Calculated properties

compound; space group; system; method; volume [Å^3/atom]; experiment
zinc-blende silver monoiodide; -; (001) in-plane biaxial strain of -3%; PET-OMAD-S (machine-learned potential); 33; unstrained AgI (F-43m): volume 34.31 Å³/atom (diffraction)
hexagonal manganese monotelluride (MnTe); P6₃/mmc; -; GGA-PBEsol; 21; volume 25.20 Å³/atom (diffraction)
tetragonal copper monoxide (CuO); P4₂/mmc; -; LDA; 10; CuO (C2/c): volume 10.11 Å³/atom (diffraction)
orthorhombic Ca₂BeF₆; Immm; -; GGA-PBEsol; 12; -